At the LDA level, PbSnSeTe [No. 160] (-1.2% biaxial strain parallel to (0001)) shows a calculated E_gap of 0.15 eV.
At the AM05 level, PtLiSi [F-43m] (+2% biaxial strain in the (001) plane) (remark: without LO-TO splitting) shows a highest optical phonon frequency at Γ of 453 1/cm.
At the HSE06@PBE level, Ba2BiTaO6 [Pmm2] (+3% uniaxial strain along [001], other dimensions held) (remark: doubtful: the k-points may have missed a band edge, or a crossing of bands) shows a calculated E_gap of 3.16 eV. Experiment gives Ba2BiTaO6 (R-3) a band gap of 3.2 eV (film, 40 nm, optical absorption).
According to GGA-PBE, Ga3As2Sb [P3m1] has a softest optical mode frequency at q = 0 (negative if unstable) of 42.73 1/cm.